Computed values

Ba<sub>3</sub>Co<sub>2</sub>Ge<sub>4</sub>O<sub>14</sub> (C2, No. 5) was studied in PBE+U, where its maximum local spin moment equals 3.040 Bohr magnetons.
Within PBE+U, LiCoHf2F11 (C2/m) is found to have a maximum local spin moment of 2.820 Bohr magnetons.
Within PBE+U, KV<sub>4</sub>O<sub>9</sub> (Pmn2<sub>1</sub>, No. 31) is found to have a maximum local spin moment of 1.050 Bohr magnetons.
Within vdW-DF, CaVO<sub>3</sub> (Cmcm, No. 63) is found to have a maximum local spin moment of 0.979 Bohr magnetons.
When NiCO3 (R-3c) is measured, the ordered moment is 1.9 μB (for Ni, at 4.5 K, by neutron diffraction, on a powder). Within r²SCAN, gaspéite (NiCO<sub>3</sub>) (-0.5% isotropic strain within the (0001) plane) is found to have a maximum local spin moment of 1.679 Bohr magnetons, a strain energy E<sub>s</sub> of 0.567 meV/atom and a mean in-plane stress σ<sub>∥</sub> (positive = tensile) of -1.694 GPa.
LiCoVF6 (P321) was studied in PBE+U, where its maximum local spin moment equals 2.800 Bohr magnetons.
ordered CrCl<sub>1.5</sub>I<sub>1.5</sub> (Amm2, No. 38) (using the Ti<sub>2</sub>Cl<sub>3</sub>I<sub>3</sub> cell parameters) was studied in rev-vdW-DF2, where its maximum local spin moment equals 2.893 Bohr magnetons.
Within PBE+U, ScCrB<sub>2</sub>O<sub>6</sub> (R-3, No. 148) is found to have a maximum local spin moment of 2.960 Bohr magnetons.
Pb2TiNbO6 (P4/mmm) was studied in GGA-PBE (remark: doubtful), where its maximum local spin moment equals 0.174 Bohr magnetons.
Ag<sub>6</sub>Ni<sub>6</sub>MnO<sub>14</sub> (R-3, No. 148) was studied in PBE+U, where its maximum local spin moment equals 3.330 Bohr magnetons.
Experimentally, unstrained BaCoF4 (Cmc21) has an ordered moment of 3.4 μB (for Co, 4.7 K). Within DFT-LDA, BaCoF<sub>4</sub> (Cmc2<sub>1</sub>, No. 36) (-0.5% isotropic strain within the (001) plane) is found to have a maximum local spin moment of 2.648 Bohr magnetons.
Within GGA-PBEsol, rutile-type VF<sub>2</sub> is found to have a maximum local spin moment of 2.687 Bohr magnetons.